Simulation summary

* Ta2AuN (No. 187): r2SCAN net magnetization 0.00 μB/atom
* MoN (No. 194): r2SCAN ΔEf -0.50 eV/atom [measured: MoN (phase not stated): formation enthalpy -17 kcal/mol]
* TaNiAs2 (No. 62): r2SCAN crystal density 10.01 g/cm^3, energy relative to competing phases 167 meV/atom, DOS(EF) 0.30 per eV per atom
* MnI2 (P-3m1): r2SCAN+rVV10 largest local moment 4.54 Bohr magnetons, magnetization 0.00 T, energy gain of the FM state over the most stable alternative spin configuration -4 meV per magnetic atom [measured: ordered moment 4.6 μB (hexagonal, for Mn, neutron diffraction)]
* Rb2Li2ZrTe4 (No. 12): HSE06 computed band gap 0.96 eV
* BaAgPb (No. 187): phonons alone in r2SCAN, at 300 K electron MFP at 300 K from r²SCAN 10.7 nm
* Li3CrO3F (No. 221): r2SCAN+U ΔEf -2.35 eV/atom
* Hg2GeS4 (I-4), temperature: 300: Boltzmann equation in PET-MAD, on a structure that the potential relaxed and DFT didn't MLIP-BTE ⟨κ_lat⟩ at 300 K 0.88 W/(m K), κL along the highest-κL direction (BTE, MLIP, 300 K) 0.99 W/(m K), lowest directional lattice thermal conductivity at 300 K from the Boltzmann transport equation with a machine-learning interatomic potential 0.66 W/(m K), MLIP-based Boltzmann-transport lattice thermal conductivity anisotropy (highest/lowest direction) at 300 K 1.49, average lattice thermal conductivity without isotope scattering at 300 K from the Boltzmann transport equation with a machine-learned interatomic potential 0.89 W/(m K), average fractional linewidth Γ/ω at T = 300 K from the phonon BTE with an ML potential 4.3 %
* La4Bi2O6(SO4)Se2 (P1): r2SCAN crystal density 6.25 g/cm^3, cohesive energy of the solid 5.49 eV/atom
* Be(OH)F (No. 31): GLLB-SC computed difference between the direct and fundamental band gaps (GLLB-SC) 0.13 eV
* Sr2HfSnO6 (P21/m): r2SCAN conduction-band density of states effective mass 0.42 m_e, effective electron mass mn* in the direction of lowest mass 0.37 m_e, effective electron mass mn* in the direction of largest mass 0.53 m_e, interband spacing to the next-higher band at the electron band edge 1.30 eV, m*_DOS,h 4.01 m_e, minimum eigenvalue of the hole effective-mass tensor 2.55 m_e
* AgC2N3 (No. 63): optB86b-vdW net magnetization 0.00 μB/atom
* NaLi2PdAu2 (No. 123): r2SCAN average volume per atom 15.7 A^3/atom
* BaSiF6 (No. 166): r2SCAN+rVV10 (remark: without LO-TO splitting) highest optical phonon frequency at Γ 720 cm^-1
* Sc2CoCu (Fm-3m): r2SCAN+rVV10 average volume per atom 16.1 A^3/atom
* CsF5 (No. 139): HSE06 computed direct gap Eg^dir 2.82 eV
* OsTeS (No. 31): r2SCAN average volume per atom 19.3 A^3/atom
* KCu3Te2 (No. 12): r2SCAN, of the electrons alone, at long wavelengths n_max − n_min 0.583
* Th2N2S (No. 164): HSE06 average volume per atom 19.2 A^3/atom
* TlSbSeS (R3m): PBE ΔEf -0.34 eV/atom
* SrSbSe2I (No. 62): r2SCAN average volume per atom 32.6 A^3/atom
* Nb2CSe2 (No. 164): r2SCAN+D4 crystal density 6.74 g/cm^3, DOS(EF) 0.20 per eV per atom
* NaSbTe2 (No. 166): HSE06 computed band gap 1.17 eV [measured: NaSbTe2 (alloy, Fm-3m): band gap 0.47 eV]
* Ga(NH2)F2 (Amm2): HSE06+D3 computed direct gap Eg^dir 6.44 eV, crystal density 3.52 g/cm^3, energy relative to competing phases 25 meV/atom
* NaBaAs (No. 189): HSE06 computed direct gap Eg^dir 1.36 eV
* AgGaSiSe4 (No. 17): r2SCAN crystal density 4.84 g/cm^3, energy relative to competing phases 6 meV/atom, cohesive energy of the solid 3.46 eV/atom [measured: AgGaSiSe4 (orthorhombic): density 5.003 g/cm³ (180 K, calculated from X-ray cell)]
* BiCl3 (No. 71): r2SCAN+D4 average volume per atom 30.2 A^3/atom [measured: BiCl3 (Pna21): volume 27.58 Å³/atom (diffraction)]
* Zr2InC MAX phase, wavelength: 450, thickness: 10: PBEsol minimum ħω_p over polarizations 1.84 eV, R(450 nm) 46 %, LSPR quality factor −ε′/ε″ (λ = 450 nm) 0.00, lightness index L* 77, a* value 0.00, CIE b* 5
* RbCu6P2 (No. 123): r2SCAN+rVV10 net magnetization 0.00 μB/atom
* Li2O2 (No. 187): r2SCAN ΔEf -1.50 eV/atom [measured: Li2O2 (hexagonal, P63/mmc): formation enthalpy -636 kJ/mol, or -1.65 eV/atom]
* Pb2Pt3O8 (No. 12): r2SCAN ΔEf -0.84 eV/atom
* LaMg2Sn2 (No. 139): r2SCAN crystal density 5.28 g/cm^3, energy relative to competing phases 35 meV/atom, cohesive energy of the solid 3.32 eV/atom, DOS(EF) 0.47 per eV per atom